Calculated properties

[r2SCAN] BaLa2ZnO5 in I4/mcm: cell volume per atom = 15.3 Å³/atom [observed: volume 15.37 Å³/atom (diffraction)]
[rev-vdW-DF2] rhombohedral GeSe in R3m: cell volume per atom = 23.1 Å³/atom [observed: GeSe (Pnma): volume 22.91 Å³/atom (diffraction)]
[r2SCAN] CaOsH8 in P422: cell volume per atom = 8.9 Å³/atom
[r2SCAN+rVV10] KTaSiS5 in P1: cell volume per atom = 23.4 Å³/atom
[r2SCAN+rVV10] Sr2PbSe3 in P-3m1: cell volume per atom = 30.0 Å³/atom
[PBEsol] LiPtBi in F-43m: cell volume per atom = 20.9 Å³/atom
[r2SCAN] InNbS2 in P6_3/mmc: cell volume per atom = 21.0 Å³/atom
[rev-vdW-DF2] KNa2H3 in P-3m1: cell volume per atom = 16.5 Å³/atom
[r2SCAN] Li2ZnF4 in R-3: cell volume per atom = 12.8 Å³/atom
[r2SCAN] K4ZnBeO4 in I222: cell volume per atom = 15.3 Å³/atom
[r2SCAN+rVV10] Mg5TaO3N3 in P31m: cell volume per atom = 12.5 Å³/atom
[r2SCAN+rVV10] Cs3Te4Cl2 in Cmmm, spin-restricted: cell volume per atom = 37.1 Å³/atom
[r2SCAN] Ta3GaB4 in Pmmm: cell volume per atom = 10.8 Å³/atom
[r2SCAN] HfTaH4 in I4_1/amd: cell volume per atom = 8.1 Å³/atom
[optB86b-vdW] NaInBr2 in Cmcm: cell volume per atom = 29.6 Å³/atom
[r2SCAN] Ca4I3Cl5 in R3: cell volume per atom = 30.4 Å³/atom
[r2SCAN] Ru3Al2B2 in Cmmm, spin-restricted: cell volume per atom = 12.3 Å³/atom
[r2SCAN] ScAl2 in P63/mmc: cell volume per atom = 18.0 Å³/atom
[r2SCAN] post-perovskite NaMgF3: cell volume per atom = 10.9 Å³/atom [observed: NaMgF3 (Pnma): volume 11.25 Å³/atom (250 K, diffraction)]
[r2SCAN] Zr2H in Pn-3m: cell volume per atom = 16.8 Å³/atom
[r2SCAN+rVV10] MgSc2S4 in P2/m: cell volume per atom = 20.0 Å³/atom [observed: MgSc2S4 (Fd-3m): volume 21.43 Å³/atom (diffraction)]
[r2SCAN] Y2CoRhB4 in P21/m: cell volume per atom = 12.0 Å³/atom
[r2SCAN] PbZn(BO3)I in P3: cell volume per atom = 21.4 Å³/atom
[r2SCAN+rVV10] NiAs-type PtSb in P6_3/mmc: cell volume per atom = 20.6 Å³/atom [observed: volume 20.10 Å³/atom (diffraction)]